Calculated properties

Formula  Symmetry  Case  measured  Method  Remark  Valence band maximum below the vacuum level [eV]
(010) orthorhombic AlAs₃Ga₂ surface  Imm2  thickness t = 12.2 Å  -  PW91  -  5.03
ε-molybdenum trioxide  -  nanosheet, 1 layer thick  MoO3 (Pnma): ionisation energy = 9.5 eV  r2SCAN+rVV10  -  8.85
(110) zinc-blende mercury selenide surface  -  thickness t = 17.4 Å  HgSe (F-43m): ionisation energy = 5.8 eV (photoelectric threshold)  LDA  -  5.45
rhombohedral GaTe (gallium telluride)  R3m  nanosheet, 2 layers thick  GaTe (C2/m): ionisation energy = 4.95 eV  HSE06@PBE  doubtful  5.15
ordered GaSe₀.₆₂₅S₀.₃₇₅  -  neutral vacant S site (site 1 of 3) in a sheet, periodic cell with 32 atoms  -  r2SCAN+D3(BJ)  -  5.84
trigonal LiInTe₂ (lithium indium telluride)  P3m1  (112̄0)-oriented surface, thickness t = 9.0 Å  -  PBE+D3(BJ)  -  5.52
brookite TiO2  Pbca  (010) surface, 9.2 Å film  TiO2 (phase not stated): ionisation energy = 7.3 eV  PBEsol  -  7.92
orthorhombic GeS  Pnma  sheet, 1 layer  GeS (orthorhombic layered, Pnma): ionisation energy = 5.74 eV (XPS)  LDA  -  4.73
ZrTiO4  Pmn21  (100) surface, 5.8 Å film  -  HSE06  -  8.63
trigonal ordered In₀.₅Ga₀.₅Se  P3m1  nanosheet, 2 layers thick  -  vdW-DF-C09  -  5.75
(100) O'3-sodium nickel oxide surface  C2/m  thickness t = 5.0 Å  -  r2SCAN  -  6.40
(110) orthorhombic HfS₄Sn surface  Imma  thickness t = 10.3 Å  -  PBE0@PBE  -  7.23
(100) tetragonal GaSeTeTl surface  P4/mbm  thickness t = 8.5 Å  -  PW91  -  5.47
(112̄0) trigonal ClMg₂P surface  P3m1  thickness t = 5.9 Å  -  HSE06@PBE  -  5.42
GaAlAs2  -  (11-20) film, about 10 Å thick ({110} on the underlying cubic axes)  -  PBE  -  5.14
(112̄0) trigonal Al₂GaP₃ surface  P3m1  thickness t = 5.8 Å  -  HSE06@PBE  -  6.07
(010) gamma-aluminum hydride surface  -  thickness t = 7.4 Å  -  PBE  -  6.97
trigonal Hf₂Se₆Zr  P3̄1m  nanosheet, 2 layers thick  -  HSE06@PBE  -  5.88
(112̄0) hexagonal diamond silicon surface  P6₃/mmc  3.8 Å thick hydrogen-passivated film  -  LDA  -  5.78
hexagonal BN (boron nitride)  P6̄m2  nanosheet, 2 layers thick  -  rSCAN  doubtful  6.17
cubic SbNa3  Fm-3m  (110) surface, 10.7 Å film  SbNa3 (P63/mmc): ionisation energy = 3.1 eV (film, photoelectric threshold energy, photoemission threshold)  AM05  -  2.72
CaHF  F-43m  (110) surface, 5.8 Å film  -  PBE  -  4.65
(110) zinc-blende Sn₀.₅Ge₀.₅ surface  -  6.5 Å thick hydrogen-passivated film  -  PBE  -  4.53
4H-tin disulfide  -  nanosheet, 1 layer thick  SnS2 (P-3m1): ionisation energy = 6.54 eV  PBE+D3  -  6.76